Computed values

Crystal	Space group	Case	Functional	Remark	Result	experiment
hexagonal SnMoSe4	P-6m2	-	DFT-r2SCAN	-	electronic DOS in a window of about ±0.2 eV centered on the Fermi energy 0.263 states/eV per atom	-
hexagonal GdGaSb2	P6/mmm	-	PBE+U	-	formation energy -0.59 eV atom⁻¹	-
tetragonal CSi3	P-4m2	-	GFN1-xTB (tight binding)	-	K_0 129 GPa	-
tetragonal Cs2YAgCl6	I4/mmm	-	DFT-PBEsol	-	unit-cell parameter a 7.465 Å; lattice constant c 10.55 Å; calculated density 3.814 g/cm^3; mean nearest-neighbour distance 2.835 Å	-
tetragonal TiTaMo6	P4/mmm	P = 6 GPa	PET-MAD-S 1.6 (machine-learned potential)	-	atomic volume 15.5 Å3/atom	-
tetragonal MgCdSn2O4	P4mm	-	SCAN	doubtful: it includes the strain energy of another functional's geometry	formation energy -1.56 eV atom⁻¹	-
wurtzite LiCl	-	+1.5% shear deformation between [0001] and [11-20]	DFT-PBEsol	-	mean nearest-neighbour distance 2.353 Å; min. Cl–1NN distance 2.353 Å; longest center-to-vertex distance in the Cl coordination polyhedron 2.361 Å	-
wurtzite CuI	P63mc	-	DFT-PBEsol	-	formation energy -0.29 eV atom⁻¹	CuI (F-43m): formation enthalpy -67.8 kJ/mol (298.15 K)
Ag2BiAsS4	C2/m	-	DFT-PBEsol	-	unit-cell parameter a 12.44 Å; lattice constant b 3.843 Å; lattice constant c 6.690 Å; calculated density 6.628 g/cm^3; mean nearest-neighbour distance 2.661 Å; conventional unit-cell parameter β 100.4 deg	-
tetragonal BaTiO3	P4mm	-	DFT-PBEsol	without LO-TO splitting	highest Γ-point phonon frequency 523 cm⁻¹	highest zone-centre phonon 519 cm⁻¹ (polycrystal, Raman)
rhombohedral GeSi4	R3m	under biaxial strain of -0.75% in the (0001) plane	Tersoff (force field)	-	atomic volume 20.3 Å3/atom	-
trigonal InGa7As8	P3m1	-	GFN1-xTB (tight binding)	-	atomic volume 24.1 Å3/atom	-
B2 AlCo	Pm-3m	-	DFT-PBEsol	-	electronic DOS in a window of about ±0.2 eV centered on the Fermi energy 0.416 states/eV per atom; average Fermi velocity 3.191 10⁵ m/s; intraband plasma frequency ω_p (isotropic average) 4.020 eV; directionally averaged resistivity–mean free path product 17.16 10⁻¹⁶ Ω m²	-
orthorhombic TiIrO4	Cmmm	uniaxially strained by +2% along [001]	DFT-PBEsol	-	softest optical mode frequency at q = 0 (negative if unstable) -116.0 cm⁻¹	-
trigonal Ta5Nb5N12	P321	at the lattice parameters of Ta5V5N12	r2SCAN+rVV10	-	electronic DOS in a window of about ±0.4 eV centered on the Fermi energy 0.254 states/eV per atom	-
orthorhombic Zr3TiO8	Amm2	-	SevenNet-l3i5 (machine-learned potential)	-	atomic volume 11.4 Å3/atom	-